DFT results

With PBE+U, we obtain for orthorhombic CoCsSiO4 in Pna21, no. 33 a largest spin moment on one atom of 3.050 μB.
With PBE+U, we obtain for KBi5V4O18 in Cm a largest spin moment on one atom of 0.000 μB.
Calculations on tetragonal Ni6K2O7 in P42/mnm, no. 136 with PBE+U yield a largest spin moment on one atom of 1.780 μB.
Calculations on rhombohedral Mn3Pd2O8 in R-3m, no. 166 with PBE+U yield a largest spin moment on one atom of 3.320 μB.
Calculations on orthorhombic MnRb2Te2 in Ibam, no. 72 (biaxially strained by -1.5% in the (001) plane) with DFT (PBEsol) yield a largest spin moment on one atom of 4.064 μB, an energy relative to the unstrained cell of 2.492 meV/atom and a mean in-plane stress, positive in tension of -0.603 GPa.
Calculations on Li2MnV3O8 in R3m with RPBE yield a largest spin moment on one atom of 4.069 μB.
With DFT (PBE), we obtain for tetragonal CoCdO2 in P-4m2, no. 115 (+0.5% [110] uniaxial strain) a largest spin moment on one atom of 2.518 μB.
Calculations on monoclinic Al10Ga2Mn3 in Cm, no. 8 with DFT (PBE) yield a largest spin moment on one atom of 0.400 μB.
With r2SCAN meta-GGA, we obtain for KLiMn3O6 in C2 (at 12 GPa) a largest spin moment on one atom of 3.564 μB.
With r2SCAN+rVV10, we obtain for tetragonal SbMnO3 in I4mm, no. 107 a largest spin moment on one atom of 3.516 μB.
Calculations on cubic SnTiNi4O8 in F-43m, no. 216 with HSE06 hybrid DFT (remark: not the ground state) yield a largest spin moment on one atom of 1.692 μB.
In experiments on H2NiO2 (beta, brucite type, P-3m1), the ordered moment is 2 μB (powder, for Ni, neutron diffraction). Calculations on monoclinic H2NiO2 in C2/m, no. 12 with LDA+U yield a largest spin moment on one atom of 1.716 μB.
Calculations on rhombohedral Ni4Pd3 in R3m, no. 160 (magnetic moments reversed on every other (11-20) plane) with DFT (PBEsol) yield a largest spin moment on one atom of 0.502 μB and an energy relative to the ferromagnetic start of 65.38 meV per Ni atom.
In the lab, Cr2O3 (R-3c) at ambient pressure shows an ordered moment of 2.8 μB (for Cr, 4.2 K). Calculations on rhombohedral Cr2O3 in R-3c, no. 167 (pressurized to 2.5 GPa) with DFT (PBE) yield a largest spin moment on one atom of 2.513 μB.
Calculations on triclinic H12CuSnN2O6 in P-1, no. 2 (biaxially strained by -3% in the (100) plane) with PBEsol+D3(BJ) yield a largest spin moment on one atom of 0.600 μB.
Calculations on an isolated sheet of AlCrBr6 with DFT-LDA yield a largest spin moment on one atom of 3.175 μB.
Calculations on Gd3Pd7BC in P63/mmc with PBE+U yield a largest spin moment on one atom of 7.000 μB.
With DFT (PBEsol), we obtain for cubic Cr4MgO8 in F-43m, no. 216 (magnetic moments reversed on every other (001) plane) a largest spin moment on one atom of 2.543 μB.
With r2SCAN meta-GGA, we obtain for monoclinic CdFe4Li3O8 in C2/m, no. 12 a largest spin moment on one atom of 4.080 μB.
With DFT (PBE), we obtain for Mg10PdNi3 in P63/mmc a largest spin moment on one atom of 0.000 μB.
With PBE+U, we obtain for triclinic NiPbK6O5 in P-1, no. 2 a largest spin moment on one atom of 1.690 μB.
With HSEsol, we obtain for monoclinic MnLi2O2F in Cc, no. 9 a largest spin moment on one atom of 3.757 μB.
Experimentally, CeNaO2 (I41/amd) has an ordered moment of 0.57 μB (for Ce, 1.5 K, neutron powder diffraction). With rSCAN, we obtain for tetragonal CeNaO2 in I41/amd, no. 141 a largest spin moment on one atom of 0.970 μB.
Calculations on trigonal NiMgKO6I in P312, no. 149 with mBJ yield a largest spin moment on one atom of 1.805 μB.
Calculations on monoclinic Ru2CoP2O10 in P21/c, no. 14 with PBE+U yield a largest spin moment on one atom of 2.720 μB.
Calculations on tetragonal In6MoTa in P4/mmm, no. 123 with PBE+rVV10L yield a largest spin moment on one atom of 1.018 μB.
With DFT (PBE), we obtain for perovskite MnRbF3 a largest spin moment on one atom of 4.530 μB.
Calculations on hexagonal MnTlBO3 in P63/mmc, no. 194 with r2SCAN meta-GGA yield a largest spin moment on one atom of 4.570 μB.
With SCAN, we obtain for hexagonal CuAgEu2As2 in P-6m2, no. 187 a largest spin moment on one atom of 6.621 μB.
In experiments on NiO (R-3m), the ordered moment is 2 μB (rhombohedral, for Ni, neutron diffraction). With SCAN, we obtain for NiO in R-3m a largest spin moment on one atom of 1.570 μB.
Calculations on tetragonal NiCo2Fe3 in P4/mmm, no. 123 with PW91 yield a largest spin moment on one atom of 2.677 μB.
With DFT (PBE), we obtain for tetragonal Ga8Co4Zr in I4/mmm, no. 139 a largest spin moment on one atom of 0.000 μB.